## tetragonal Mn₂RuGaN (P4/mmm)
r²SCAN results
mean atomic volume: 12.4 Å³ per atom

## V3N (P6322)
GFN1-xTB (tight binding) results
mean atomic volume: 11.6 Å³ per atom

## Ga4B2As5Sb (P3m1)
PBEsol results
mean atomic volume: 20.5 Å³ per atom

## orthorhombic RuNiCu₅Al (Pmm2)
MACE-MPA-0 (machine-learned potential) results
mean atomic volume: 12.3 Å³ per atom

## monoclinic Y₃ScPt₄Ag₄ (Cm), +2.4% uniaxial strain parallel to [100]
PBEsol results
mean atomic volume: 19.3 Å³ per atom

## orthorhombic Fe₃PtPdNi₇ (Fmmm), Fmmm ordering, 100% unlike pairs
r²SCAN results
mean atomic volume: 11.7 Å³ per atom

## HfTi7S8 (P-6m2)
PBEsol results
mean atomic volume: 14.7 Å³ per atom

## monoclinic ZrHf₃Si₃Ge (Pm)
PET-OMat-S (machine-learned potential) results
mean atomic volume: 17.6 Å³ per atom

## MnPtAg2 (P4/mmm), at 2.5 GPa
BEEF-vdW results
mean atomic volume: 16.6 Å³ per atom

## tetragonal Ta₄Ni (I4/m)
PBEsol results
mean atomic volume: 16.4 Å³ per atom

## cubic BaSnS₃ (Pm3̄m), external pressure of 12 GPa
vdW-DF-cx results
mean atomic volume: 22.7 Å³ per atom

## triclinic La₄Ni₃PtO₁₀ (P1̄)
HSE06 results
mean atomic volume: 13.1 Å³ per atom

## Pb5S2SeTe2 (I4mm), +0.8% biaxial strain in the (110) plane
LAK results
mean atomic volume: 34.0 Å³ per atom

## tetragonal Na₂MgTiS₄ (I4̄2m)
PBEsol results
mean atomic volume: 20.3 Å³ per atom

## hexagonal ordered Ga₀.₅Al₀.₅As (P6₃mc)
rev-vdW-DF2 results
mean atomic volume: 22.5 Å³ per atom

## orthorhombic Yb₄SiSe₃ (Fmmm)
r²SCAN results
mean atomic volume: 24.7 Å³ per atom

## cubic niobium (Im3̄m), biaxial ε_∥ = +0.8%, (110) plane
HISS+SOC results
mean atomic volume: 18.0 Å³ per atom
experiment: unstrained Nb (Im-3m): volume = 18.56 Å³/atom (diffraction)

## tetragonal Ni₅GaP (P4/mmm), biaxial ε_∥ = +1.6%, (100) plane
PET-OMat-S (machine-learned potential) results
mean atomic volume: 11.7 Å³ per atom

## kyanite (Al₂SiO₅)
PET-MAD-S 1.6 (machine-learned potential) results
mean atomic volume: 9.2 Å³ per atom
experiment: volume = 9.19 Å³/atom (diffraction)

## Mo (Fm-3m)
r²SCAN results
mean atomic volume: 15.9 Å³ per atom
experiment: Mo (Im-3m): volume = 15.57 Å³/atom (diffraction)

## Sc3Pt2In (P4/mmm)
r²SCAN-L results
mean atomic volume: 19.5 Å³ per atom

## trigonal LiMnIrO₆ (P3̄1c)
PBEsol results
remark: doubtful
mean atomic volume: 10.5 Å³ per atom

## trigonal In₇GaTe₃Se₅ (P3m1), biaxial ε_∥ = -1.5%, (0001) plane
rev-vdW-DF2 results
mean atomic volume: 31.1 Å³ per atom

## cubic MgLa₃O (Pm3̄m)
r²SCAN results
mean atomic volume: 26.9 Å³ per atom